{"compound": "RuCoGeSi", "space_group": "P21", "system": "(001) surface, 14.1 Å film", "method": "GGA-PBEsol", "DOS within ~0.2 eV of EF [states/eV per atom]": 0.666, "spin polarization near the Fermi level [%]": -14.64, "largest local magnetic moment (spin contribution) [μB]": 0.829}
{"compound": "1T-TiSe2", "space_group": "P-3m1", "system": "neutral Cu interstitial (Cu_i), relative to the pure elements, supercell of 27 atoms", "method": "LDA", "remark": "doubtful: it includes the strain energy of another functional's geometry", "ΔEf [eV]": -0.1}
{"compound": "PbBr2", "system": "2D form", "method": "r²SCAN", "ionization energy [eV]": 7.3}
{"compound": "L12 Ni3Al", "system": "(111)-oriented surface, 8.1 Å thick film", "method": "GGA-PBEsol", "work function Φ [eV]": 4.9}
{"compound": "trigonal ordered In0.5Ga0.25Al0.25N", "space_group": "P3m1", "system": "(11-20)-oriented surface, 5.1 Å thick film", "method": "GGA-PBE", "surface energy [J/m2]": 1.4}
{"compound": "monoclinic BaPSe3", "space_group": "P21/c", "system": "(010)-oriented surface, 12.2 Å thick film", "method": "PW91", "remark": "doubtful: it includes the strain energy of another functional's geometry", "surface energy [J/m2]": 0.4}
{"compound": "MoN", "space_group": "P63/mmc", "system": "(11-20) surface, 5.7 Å film", "method": "GGA-PBEsol", "DOS within ~0.2 eV of EF [states/eV per atom]": 0.570}
{"compound": "HfTi3O8", "space_group": "C222", "system": "Nb substituting for Ti (site 1 of 2), 1 in 9", "method": "GGA-PBEsol", "substitutional energy [eV]": 1.5}
{"compound": "ScInAlN3", "space_group": "P3m1", "system": "Pb substituting for In, 1 in 4", "method": "r²SCAN", "remark": "doubtful: it includes the strain energy of another functional's geometry", "substitutional energy [eV]": 3.0}
{"compound": "NaScAg2AsP", "space_group": "P321", "method": "HSE", "remark": "doubtful: the step to a band edge, which was taken from another method's bands, may not hold here", "theoretical electronic band gap [eV]": 0.0}
{"compound": "cubic Hf4Ni4PbSi3", "space_group": "P-43m", "system": "neutral Pb on the Ni site (Pb_Ni), relative to the pure elements, supercell of 24 atoms", "method": "GGA-PBE", "remark": "doubtful: it includes the strain energy of another functional's geometry", "ΔEf [eV]": 6.9}
{"compound": "AlN", "space_group": "F-43m", "method": "HSE06@PBE", "theoretical Eg (direct) [eV]": 5.311, "observed": "AlN (F-43m): smallest direct gap 5.93 eV (film, spectroscopic ellipsometry)"}